Simulation summary

formula; space group; theory; volume [Å³/atom]; measured
tetragonal Cs2GeI2Cl4; No. 139; DFT-r2SCAN; 34.9; -
Hf3Zr5N8; R-3m; DFT-r2SCAN; 11.9; -
Pt2GaSb; Pmn21; r²SCAN+rVV10; 17.8; -
cubic VSrO3; No. 221; r²SCAN+U; 11.4; volume 11.33 Å³/atom (diffraction)
PdAsSe; P213; DFT-PBEsol; 18.7; volume 18.87 Å³/atom (diffraction)
monoclinic SnLi2S3; No. 9; r²SCAN+rVV10; 21.8; SnLi2S3 (C2/c): volume 18.06 Å³/atom (296 K, diffraction)
rhombohedral Ba2N; No. 166; vdW-DF-cx; 33.2; volume 35.03 Å³/atom (293 K, diffraction)
Cd5Te4S; R3m; DFT-r2SCAN; 33.1; -